Computed values

formula & symmetry & system & theory & remark & result & experiment \\
\hline
SnGeSi₄ & I-4m2, tetragonal & -2.25% (001) biaxial strain & GFN1-xTB (tight binding) & - & average volume per atom 23.3 Å3/atom & - \\
Rb3TeF & Pm-3m & +3% biaxial strain in the (001) plane & PET-OMAD-S (machine-learned potential) & - & min. optical phonon freq. at Γ (imag. as negative) 39.46 cm-1 & - \\
Mg₄SnSiO₈ & F-43m, cubic & - & r²SCAN & - & calculated E_g (direct) 3.974 eV & - \\
TiTaIn2 & P4/mmm & - & r²SCAN & - & lattice parameter a 2.948 Å; lattice constant c 8.795 Å; theoretical density 9.963 g/cm3; average nearest-neighbor distance ⟨d_NN⟩ 2.948 Å & - \\
Cu₂ZnGeS₃Te & Cm, monoclinic & strained +4.5% in shear between [001] and [010] & SevenNet-l3i5+D3(BJ) (machine-learned potential) & without LO-TO splitting & maximum zone-center phonon frequency (no LO-TO splitting) 337 cm-1 & - \\
SnPtS₃Se & C2/m, monoclinic & - & r²SCAN & - & CBM effective mass 0.42 m_e & - \\
ScTiFe₄ & F-43m, cubic & - & SOGGA & doubtful & ΔE_f -0.29 eV/atom & - \\
SnO₂ & Ibam, orthorhombic & under 6 GPa pressure & r2SCAN+rVV10 & - & average volume per atom 12.6 Å3/atom & SnO2 (P42/mnm) at ambient pressure: volume 11.91 Å³/atom (diffraction) \\